Simulation summary

tetragonal lanthanum aluminum germanide (#109); vdW-DF-cx; density of states within about 0.2 eV of the Fermi level 0.185 states/eV per atom
monoclinic Ta2NbCN2 (#8), Cm-type order, 67% pairs of dissimilar atoms; GGA-PBE; density 11.61 g/cm³; mean distance to the nearest neighbour 2.098 Å; lattice constant a 10.52 Å; lattice constant b 5.875 Å; lattice constant c 5.302 Å; β of the conventional cell 120.2 °
tetragonal Ga4PAsSb2 (#82), fixed In4PAsSb2 cell; LDA; mean distance to the nearest neighbour 2.612 Å; mean distance from the Ga site to its 4 nearest neighbours 2.686 Å
cubic carbon (#206), (110)-plane biaxial strain: +2.4%; r²SCAN; volume 5.9 Å³ per atom; vs lab value: unstrained C (Fd-3m): volume = 5.67 Å³/atom (323 K, diffraction)
orthorhombic La2TiO5; GGA-PBE; hole mass (harmonic mean over directions) 2.300 m_e
double perovskite Cs2CuBiCl6, P = 4 GPa; GLLB-SC; hole mass (harmonic mean over directions) 0.434 m_e
rhombohedral HgSnN2 (#160); GGA-PBEsol; formation energy 0.58 eV per atom
Cu2FeSnSe4 (I-42m), +1.5% biaxial strain in the (001) plane; r²SCAN; magnetic moment 0.00 μB per atom